SevenNet-0 (machine-learned potential) predicts that WMo3N4 [C2/m] (+2% uniaxial strain along [001]) has a strain energy of 3.583 meV atom⁻¹ and a uniaxial stress (tension positive) of 5.843 GPa.

SevenNet-0 (machine-learned potential) predicts that Ba4NiAgO8 [Cmmm] has an isotropic shear modulus μ (Hill approximation) of 35.00 GPa, a Young's modulus (Voigt–Reuss–Hill average) of 89.90 GPa, a Poisson's ratio (Voigt–Reuss–Hill average) of 0.284, a longitudinal sound speed in the polycrystalline material of 4.330 km/s, a polycrystalline transverse sound velocity of 2.377 km/s and a Debye temperature from elastic constants of 312.1 K.

LAK gives IrAlO4 [Pmmn] a N(E) within ~0.4 eV of E_F of 0.311 states/eV per atom.

HLE16 gives Mg2Zn2S3Te [R3m] a calculated smallest valence-to-conduction band gap at the same k-point of 1.508 eV.

SCAN predicts that BaSrCa2Bi2O [I4mm] has a harmonic average of the effective mass of holes over crystal directions of 0.211 mₑ.

r2SCAN predicts that Ti6CrWFe4 [I4/mmm] has a V/N of 13.5 Å^3/atom.

PET-OMat-S (machine-learned potential) gives RuCu2 [P-3m1] a V/N of 12.7 Å^3/atom.

Experimentally, C14H10N4O4 (P-1) has a volume of 10.53 Å³/atom (298 K, diffraction). r2SCAN+D3(BJ)-ATM predicts that C14H10N4O4 [P-1] has a V/N of 10.2 Å^3/atom.

PBEsol gives MnSnNi6 [P4/mmm] a N(E) within ~0.4 eV of E_F of 0.988 states/eV per atom, a DOS spin polarization near E_F of 8.17 % and a maximum site-projected spin moment of 3.111 μ_B.

PBEsol predicts that Sr2ZrNi3Sb4 [P-4m2] has a formation energy from the elements of -0.59 eV/atom.

LDA (VWN) gives PdCuZn4 [C2/m] a N(E) within ~0.2 eV of E_F of 0.278 states/eV per atom.

r2SCAN predicts that Ti3Cu4SiGe [P-6] has a N(E) within ~0.4 eV of E_F of 0.488 states/eV per atom.

PBEsol gives BaAu2SnTe3Se [P1] a V/N of 31.7 Å^3/atom.

r2SCAN predicts that V6NiBi2 [P-62m] has a N(E) within ~0.2 eV of E_F of 1.065 states/eV per atom, an isotropic shear modulus μ (Hill approximation) of 38.74 GPa, a Young's modulus (Voigt–Reuss–Hill average) of 106.1 GPa, a C11 of 191.2 GPa, a C12 of 124.1 GPa and a C13 of 105.2 GPa.

PBEsol predicts that GaAlNSb [Pmc21] has a N(E) within ~0.2 eV of E_F of 0.216 states/eV per atom, an isotropic shear modulus μ (Hill approximation) of 35.42 GPa, a Young's modulus (Voigt–Reuss–Hill average) of 93.66 GPa, a Poisson's ratio (Voigt–Reuss–Hill average) of 0.322, a longitudinal sound speed in the polycrystalline material of 5.047 km/s and a polycrystalline transverse sound velocity of 2.584 km/s.

PBEsol gives KCN [R3m] (at 10 GPa) (remark: doubtful) a harmonic average of the effective mass of holes over crystal directions of 2.840 mₑ.

SG4 gives Pt2NiPdS8 [P-1] a N(E) within ~0.4 eV of E_F of 0.292 states/eV per atom.

HSE06 gives Hf5Mn4Ru [P4/mmm] (remark: doubtful: it relaxed to a cell whose proportions differ from the given one's by over 8%) a N(E) within ~0.2 eV of E_F of 0.351 states/eV per atom, a DOS spin polarization near E_F of -9.76 % and a maximum site-projected spin moment of 4.373 μ_B.

HSE06 gives BaPbBi2 [Cmcm] a calculated energy gap of 0.00 eV.

r2SCAN predicts that AuIn3As2S2 [P-4m2] (remark: without LO-TO splitting) has a top zone-centre optical mode of 283 cm^-1.

r2SCAN+D3(BJ) gives CS2 (carbon bisulfide) [Cmce] (at 1.5 GPa) a calculated smallest valence-to-conduction band gap at the same k-point of 2.849 eV.

HSE06+D3 predicts that CAsF5N2OSe2 [P21/c] has a mean distance between the selenium site and the 2 closest atoms of 1.785 angstrom.

MACE-MPA-0 (machine-learned potential) predicts that Cu4Hg2SnGeSe8 [Amm2] (+1.5% shear strain between [010] and [100]) has a strain energy of 0.162 meV atom⁻¹ and a tangential stress of 0.140 GPa.

r2SCAN predicts that RuRh4Ni5 [P3m1] (+1.5% biaxial strain in the (0001) plane) has a strain component in the direction normal to (0001) of -1.121 %.

rVV10 gives C4H9NO2Se [P-1] (+0.5% uniaxial strain along [010]) a V/N of 9.0 Å^3/atom.

PBEsol gives La2ZnSb4 [P-4m2] (on the lattice of Y2ZnSb4) a N(E) within ~0.2 eV of E_F of 0.339 states/eV per atom.

vdW-DF gives MgSc2N [P63/mmc] (+3% biaxial strain in the (0001) plane, other dimensions held) a N(E) within ~0.2 eV of E_F of 1.054 states/eV per atom.

MACE-MPA-0 (machine-learned potential) predicts that Ag2CdGeS3Se [Cm] has a V/N of 24.6 Å^3/atom.

r2SCAN predicts that CoNi2Sn3 [P-3m1] has a N(E) within ~0.2 eV of E_F of 0.439 states/eV per atom, an isotropic shear modulus μ (Hill approximation) of 14.46 GPa, a Young's modulus (Voigt–Reuss–Hill average) of 41.84 GPa, a C11 of 147.4 GPa, a C12 of 121.7 GPa and a C13 of 123.6 GPa.

mBEEF gives NaSmSe2 [R-3m] a magnetization M of 1.25 Bohr magnetons per atom.

r2SCAN+rVV10 predicts that ZrMoSe4 [P2/m] has a V/N of 22.6 Å^3/atom.

LAK predicts that Sc2TaNbN4O2 [Pm] has a harmonic average of the effective mass of holes over crystal directions of 1.140 mₑ.